Calculated properties

Ag$_{4}$CuNiSb$_{2}$ (Pmm2, orthorhombic) | MACE-MPA-0 (machine-learned potential) | shear modulus (Hill average): 15.10 GPa | Young's modulus (Hill average): 42.77 GPa | Poisson's ratio (Hill average): 0.416 | longitudinal speed of sound in a polycrystal: 3.379 km/s | transverse speed of sound in a polycrystal: 1.282 km/s | elastic Debye temperature: 165.2 K
Sc2In2Al3N7 (R3m), +1.5% biaxial strain in the (0001) plane | SevenNet-0 (machine-learned potential) | energy relative to the unstrained cell: 5.840 meV/atom | mean in-plane stress, positive in tension: 5.723 GPa
Fe$_{5}$B$_{2}$Si (I4/mcm, tetragonal), +1.5% strain along the [001] axis, no transverse cell relaxation | DFT-PBEsol | density of states within about 0.4 eV of the Fermi level: 0.857 states/eV per atom | spin polarisation near the Fermi level: -40.55 % | largest spin moment on one atom: 2.136 μB
L12 Ag3Au (Pm-3m) | DFT (r2SCAN) | density of states within about 0.2 eV of the Fermi level: 0.258 states/eV per atom
FeCo (P$\bar{6}$m2, hexagonal), in the TiCo lattice | vdW-DF-C09 (remark: doubtful) | magnetic moment: 2.23 μB per atom; vs expt.: unstrained FeCo (ordered CsCl type, Pm-3m): saturation moment per atom 2.5 μB (298 K, atomically ordered, approximate value)
GaAsP$_{2}$Te$_{6}$ (P2$_{1}$, monoclinic) | rev-vdW-DF2 | volume: 29.1 Å³ per atom
MgZnO$_{2}$ (C2/m, monoclinic), (001) biaxial strain, ε = +3% | DFT-PBEsol | volume: 9.9 Å³ per atom
lanthanum aluminum germanide (LaAlGe) (I4$_{1}$md, tetragonal) | SevenNet-l3i5 (machine-learned potential) | volume: 23.7 Å³ per atom; vs expt.: volume 23.23 Å³/atom (diffraction)
Ba$_{2}$Ti$_{2}$N$_{3}$F$_{3}$ (Cm, monoclinic), (010) biaxial strain, ε = +0.8% | PET-MAD-S 1.6 (machine-learned potential) | volume: 14.6 Å³ per atom
Fe$_{5}$Co$_{2}$PdNi$_{2}$ (P4/mmm, tetragonal), under uniaxial strain of +0.75% in the [001] direction | DFT-PBE | mean transverse strain: -0.312 %
Zn$_{2}$STe (P$\bar{4}$m2, tetragonal), (001) biaxial strain, ε = -3% | Stillinger-Weber (force field) | energy relative to the unstrained cell: 19.36 meV/atom | mean in-plane stress, positive in tension: -4.397 GPa
Al$_{2}$PAs (R3m, rhombohedral), pressurized to 1 GPa | GFN1-xTB (tight binding) | volume: 21.2 Å³ per atom
TaPtSe$_{4}$ (P2/m, monoclinic), in the TiPtSe$_{4}$ lattice | DFT-PBEsol | density of states within about 0.2 eV of the Fermi level: 0.581 states/eV per atom
In$_{2}$Ga$_{3}$BSb$_{6}$ (Pmm2, orthorhombic) | PET-OMat-S (machine-learned potential) | shear modulus (Hill average): 25.54 GPa | Young's modulus (Hill average): 64.45 GPa
TiNbO$_{4}$ (P$\bar{4}$m2, tetragonal) | DFT-PBE | volume: 10.5 Å³ per atom
BST 50/50 (BaSrTi$_{2}$O$_{6}$) (P4/mmm, tetragonal), under uniaxial strain of +1.5% in the [001] direction | DFT-PBE | energy relative to the unstrained cell: 1.936 meV/atom | uniaxial stress, positive in tension: 3.407 GPa
SnGeSe$_{2}$, 2D form | LAK (remark: doubtful: the k-points may have missed a band edge, or a crossing of bands) | hole mass (harmonic mean over directions): 0.237 m_e
ZnCrF$_{5}$ (C2/c, monoclinic) | DFT (r2SCAN) | largest spin moment on one atom: 2.860 μB
cubic perovskite lead metastannate | DFT (r2SCAN) | theoretical band gap: 2.19 eV; vs expt.: PbSnO3 (Fd-3m): band gap 2.8 eV (powder, UV-vis diffuse reflectance)
trigonal BaSi2 (P-3m1), +4.5% shear strain between [11-20] and [0001] | DFT-PBE | density of states within about 0.2 eV of the Fermi level: 0.336 states/eV per atom | energy relative to the unstrained cell: 7.652 meV/atom | shear stress: 2.125 GPa
Zn$_{2}$SeTe (P2, monoclinic) | SevenNet-l3i5 (machine-learned potential) | bulk modulus: 56 GPa
FeMoPBi (Pm, monoclinic), in the FeMoPSb lattice | vdW-DF-C09 | magnetic moment: 0.05 μB per atom
SnSiO$_{4}$ (P2, monoclinic), under uniaxial strain of +1% in the [010] direction | rigid-ion Morse (force field) | volume: 14.9 Å³ per atom
TiSnTaS$_{6}$, 2D form | DFT-PBEsol (remark: doubtful) | work function: 5.62 eV
Ti$_{4}$NbN$_{5}$ (C2/m, monoclinic), ε$_{biax}$ = +2.25% in the (100) plane, all other strains zero | GFN1-xTB (tight binding) | energy relative to the unstrained cell: 14.29 meV/atom | mean in-plane stress, positive in tension: 10.79 GPa
CaAl$_{2}$HfO$_{6}$ (Imm2, orthorhombic) | DFT-PBE | electron effective mass: 1.16 electron masses
Ti$_{2}$CN (P4/mmm, tetragonal) | DFT-PBEsol | formation energy: -1.47 eV per atom
Sb$_{4}$S$_{3}$Se$_{3}$ (Pm, monoclinic), under uniaxial strain of +1% in the [010] direction | PBE+D3(BJ) | volume: 25.0 Å³ per atom
WMo$_{3}$S$_{4}$Se$_{4}$ (Pm, monoclinic) | SCAN | electron effective mass: 0.68 electron masses
PbZnS$_{2}$ (R3m, rhombohedral) | DFT-PBE | density: 5.179 g/cm³ | mean distance to the nearest neighbour: 2.488 Å | lattice constant a: 3.955 Å | lattice constant c: 23.91 Å | mean distance from the Zn site to its 4 nearest neighbours: 2.396 Å
B2 CoGa (Pm$\bar{3}$m, cubic), under uniaxial strain of -1.2% in the [110] direction | DFT-PBE | density: 8.952 g/cm³ | mean distance to the nearest neighbour: 2.488 Å | shortest distance from Ga to its first shell of neighbours: 2.488 Å | longest distance from Ga to its first shell of neighbours: 2.499 Å | mean transverse strain: 0.483 %
Sn$_{4}$Ge$_{3}$ (C2/m, monoclinic) | DFT-PBE (remark: doubtful) | density of states within about 0.2 eV of the Fermi level: 0.472 states/eV per atom